Computed values

crystal & symmetry & system & theory & remark & result & measured \\
\hline
SnICl & #62 & - & HSE06 hybrid DFT & - & calculated smallest direct gap 3.16 eV & - \\
NaTiO(PO₄) & #9 & - & r2SCAN meta-GGA & - & density 3.35 g/cc; energy relative to competing phases -16 meV atom⁻¹; cohesive energy of the solid 5.73 eV per atom & - \\
Ti₄Mo₂CoGe & #123 & - & a learned potential, which relaxed it where DFT didn't & - & MLFF-relaxed volume 14.84 Å3/atom; ΔEf (MLIP-only relaxation) -0.282 eV per atom; ML-predicted energy above hull at the ML-relaxed geometry 80 meV atom⁻¹ & - \\
ScGa₃Al₂ & #164 & - & r2SCAN meta-GGA & - & solar absorptance of a flat surface 22 %; Q_LSP (−ε′/ε″) at 633 nm 0.69; optical reflectivity at a wavelength of 633 nm 77 %; T_vis (daylight, 10 nm thick film) 10 %; reflectance contrast between polarisations at 633 nm 1 points; plasma frequency anisotropy ωp,mid/ωp,max along the principal axes 1 & - \\
α-NaFeO2-type SrHfN₂ & - & - & r2SCAN meta-GGA & - & ε_inf 8.62 & - \\
RaHfSeS₂ & #140 & - & HSE06 hybrid DFT & - & calculated smallest direct gap 1.86 eV & - \\
PbCdGeS₄ & #82 & - & r2SCAN meta-GGA & - & ε_inf 7.37 & - \\
SrBiO₂Br & #63 & - & HSE06 hybrid DFT & - & ε_inf 3.93; min. optical phonon freq. (Γ point) 55 cm-1; highest phonon frequency at Γ with the non-analytical term correction 597 cm-1 & - \\
KNa₃(SO₄)₂ & #147 & - & r2SCAN meta-GGA & - & E_f -2.0 eV per atom & - \\
Zn₃BeTe₄ & #121 & - & r2SCAN meta-GGA & - & hole effective mass in the heaviest direction 0.504 m_0; splitting between the top two valence bands at the VBM 0.00 eV; complexity factor Nv*K* for electrons 2.5 & - \\
ScNiAl₂ & #63 & - & DFT (PBEsol) & - & ρ(300 K) 19 uOhm cm & - \\
NbIrB & Pnma & - & r2SCAN meta-GGA & - & magnetic moment per atom 0.0 μB per atom & - \\
LuMg₂Ga₂ & #139 & - & r2SCAN meta-GGA & - & maximum phonon frequency ω_max at the Gamma point (no NAC) 318 cm-1; wavenumber of the softest optical phonon 91 cm-1; Lu vibrational wavenumber (in phase with its own images) 66 cm-1 & - \\
gamma-lithium metaborate & - & temperature: 300 & r2SCAN meta-GGA & - & LTC in the direction of easiest heat flow at 300 K from the phonon Boltzmann equation at the r2SCAN level 37.78 W/mK; average LTC at 300 K excluding isotope scattering, from r2SCAN Boltzmann transport calculations 36.41 W/mK; r2SCAN BTE 4ph share of heat-carrying phonon scattering at T = 300 K 4 %; r2SCAN BTE mean free path Λ50 at 50% thermal conductivity accumulation at 300 K 72.2 nm & - \\
ZrTiSn & I4/mmm & - & DFT (PBE) & - & largest atom-resolved magnetic moment 0.51 Bohr magnetons; Js 0.00 T; abs((N_↑ − N_↓)/(N_↑ + N_↓)) at EF 0.0 %; energy of the lowest non-ferromagnetic order relative to the ferromagnetic state -7 meV per magnetic atom & - \\
RbCl5 & I4/mmm & - & G0W0 from r2SCAN (with r2SCAN's spin-orbit coupling added) & - & calculated min. direct gap (G0W0, incl. SOC) 4.10 eV; calculated direct QP gap minus fundamental QP gap (G_0W_0, SOC included) 0.02 eV & - \\
SrAu₂Si₂ & #139 & - & isotropic Eliashberg theory in r2SCAN & - & superconducting Tc within the isotropic approximation to Eliashberg theory 0.7 K & - \\
NaPdAg₆ & #225 & - & PBEsol with the coupling to phonons & - & Sommerfeld coefficient 5.04 mJ/(mol K²) & - \\
Ra5Cu2As2F6 & R-3m & - & DFT (PBEsol) & - & density 7.33 g/cc & - \\
UNbVO8 & P-1 & - & r2SCAN+rVV10 & without LO-TO splitting & top zone-centre optical mode 976 cm-1 & - \\
Na₂Ca₃CuSb₃ & #38 & - & HSE06 hybrid DFT & - & magnetic moment per atom 0.0 μB per atom & - \\
YSiB & #187 & - & DFT (PBEsol) & - & thermal pressure coefficient at 300 K (PBEsol) 3.23 MPa/K & - \\
Suzuki phase Li₆MgF₈ & - & - & r2SCAN meta-GGA & - & magnetic moment per atom 0.0 μB per atom & - \\
kagome FeSn & P6/mmm & - & phonons alone in PBEsol, with the spins held in order, at 300 K & - & phonon-limited electron MFP at 300 K 5.3 nm; phonon contribution to the electrical resistivity at 300 K 29.67 uOhm cm & resistivity = 175 μΩ cm (single crystal, in the basal plane, 295 K, high end of the abstract's range over current directions) \\